Q: What does WC give for In2CH2 [I-4m2] (fixed Y2CH2 cell)?
A: The calculated band gap is 0.78 eV.

Task: estimate the DFT-PBE result for MnFePt2 [Pmmm] (+0.8% uniaxial deformation along [010]).
Answer: lattice constant a 2.769 Å, lattice constant b 3.724 Å, lattice constant c 5.533 Å, density 14.58 g/cm³, mean distance to the nearest neighbour 2.698 Å and shortest distance from Fe to its first shell of neighbours 2.694 Å

Task: estimate the MACE-MPA-0 (machine-learned potential) result for Ga2PSb [P3m1].
Answer: volume 25.5 Å³ per atom

Task: estimate the WC result for Zn2HgSeTe2 [I-4m2].
Answer: volume 28.0 Å³ per atom

Q: What does DFT-PBE give for Hg2CuSn [Fm-3m] (on the lattice of Rh2CuSn)?
A: The mean distance to the nearest neighbour is 2.692 Å and the mean distance from the Hg site to its 8 nearest neighbours is 2.692 Å.

Task: estimate the rigid-ion Morse (force field) result for MgZnO2 [P-4m2] ([110]–[001] shear strain: +5.4%).
Answer: energy relative to the unstrained cell 6.799 meV/atom and shear stress 3.421 GPa

Task: estimate the r²SCAN+rVV10 result for TiCrN2 [P-6m2] (under an applied pressure of 4 GPa).
Answer: calculated band gap 0.00 eV

Task: estimate the Stillinger-Weber (force field) result for a 2D form of molybdenum diselenide (MoSe2) (εyy = +2.4%, other strain components zero, y in-plane and ⊥ shortest lattice vector).
Answer: energy relative to the unstrained cell 6.035 meV/atom and uniaxial stress, positive in tension 2.506 N/m

Task: estimate the DFT-PBEsol result for Ta4Co7Cu [C2/m].
Answer: volume 12.3 Å³ per atom

Q: What does DFT-PBE give for Ga5PAs2Sb2 [R3m]?
A: The lowest optical phonon at the zone centre (negative if imaginary) is 17.33 cm⁻¹.

Q: What does DFT-r2SCAN give for Ca2TiSnO6 [P4/mmm] (remark: doubtful)?
A: The hole mass (harmonic mean over directions) is 1.164 m_e.

Measurements on ZnS0.5Te0.5 (alloy) find a band gap of 2.36 eV.
Task: estimate the BLYP result for Zn2TeS [P-4m2].
Answer: calculated band gap 0.72 eV

Q: What does DFT-PBE give for Pb2AlNbO6 [P4/mmm] (under biaxial strain of +1% in the (001) plane)?
A: The strain normal to the (001) plane is -0.829 %.

Task: estimate the PBE+D4 result for BaAlPO3F2 [P-62c] (remark: doubtful).
Answer: mean electron effective mass 5.21 electron masses

Q: What does DFT-PBE give for TiTaC2 [P2/m]?
A: The formation energy is -0.84 eV per atom.

As measured, AgMg (Pm-3m) has a C44 of 51.7 GPa (beta', single crystal, 77 K).
Q: What does PBEsol+D3(BJ) give for B2 AgMg?
A: The elastic constant C44 is 66.41 GPa.

Q: What does DFT-PBEsol give for Au3Pd5Sn8 [Pm]?
A: The density of states within about 0.4 eV of the Fermi level is 0.386 states/eV per atom.

Q: What does DFT-HSE06 give for NaBa3Ru2O9 [P63/mmc] (remark: not the ground state)?
A: The net magnetic moment is 0.33 μB per atom.

Q: What does rSCAN give for MnFeCo3Ni3 [P4mm] (fixed MnFePd3Ni3 cell)?
A: The net magnetic moment is 1.84 μB per atom.

In the lab, unstrained ZnS (phase not stated) shows a hole mass of 0.58 m_e (300 K, zincblende and wurtzite not distinguished).
Q: What does DFT-PBE give for 24R-zinc sulphide [R3m] (under biaxial strain of +1.5% in the (11-20) plane)?
A: The hole mass (harmonic mean over directions) is 0.419 m_e, the energy relative to the unstrained cell is 3.352 meV/atom and the mean in-plane stress, positive in tension is 1.892 GPa.

Task: estimate the DFT-PBE result for Ca2ZrPbO6 [P4/mmm].
Answer: volume 14.9 Å³ per atom

Task: estimate the DFT-PBEsol result for Ga3AlN4 [P3m1] (+2% biaxial strain in the (0001) plane).
Answer: strain normal to the (0001) plane -1.005 %

Q: What does DFT-PBEsol give for δ-niobium nitride?
A: The density of states at the Fermi level is 0.435 states/eV per atom and the mean Fermi velocity is 8.941 10⁵ m/s.

Experiment gives unstrained ThO2 (fluorite (cubic), Fm-3m) a band gap of 5.4 eV (single crystal, spectroscopic ellipsometry).
Q: What does PBEsol+D3(BJ)-ATM give for thoria (ThO2) [Fm-3m] (under biaxial strain of -1% in the (001) plane)?
A: The calculated smallest direct gap is 4.490 eV.